| Crystal | Space group | Case | experiment | Theory | Remark | Result |
|---|---|---|---|---|---|---|
| half-Heusler titanium cobalt antimonide | F-43m, No. 216 | +1.5% biaxial strain in the (001) plane | - | PBEsol | - | theoretical minimum direct band gap 1.711 eV |
| CdY2ScN | P4/mmm, No. 123 | on the lattice of MgY2ScN | - | r2SCAN | - | D(E) averaged from about 0.2 eV below to about 0.2 eV above EF 0.616 states/eV per atom; Drude plasma energy ħω_p averaged over directions 2.016 eV; basal-plane Drude plasma energy ħω_p 1.755 eV; bare c-axis plasma frequency ωp,c 2.457 eV; (ρλ)_avg over directions 27.49 10⁻¹⁶ Ω m²; product of resistivity and electron mean free path in the ab plane 35.02 10⁻¹⁶ Ω m² |
| CaSn2 | P-3m1, No. 164 | - | - | r2SCAN | - | mean atomic volume 30.4 Å3/atom |
| Cs2PdSe2 | Immm, No. 71 | - | - | LDA | - | theoretical minimum direct band gap 1.297 eV |
| B5P3AsSb | R3m | - | - | GFN1-xTB (tight binding) | - | mean atomic volume 13.1 Å3/atom |
| Mn2As (dimanganese arsenide) | P4/nmm, No. 129 | - | volume = 14.86 Å³/atom (diffraction) | HSE06 | - | mean atomic volume 17.8 Å3/atom |
| CaSc2In3 | P2/m, No. 10 | - | - | HISS | - | theoretical bandgap energy 0.00 eV |
| TaCu3 | P4/mmm, No. 123 | on the lattice of FeCu3 | - | PET-OMat-S (machine-learned potential) | doubtful | frequency of the highest optical mode at Γ in the computed cell 229.6 1/cm |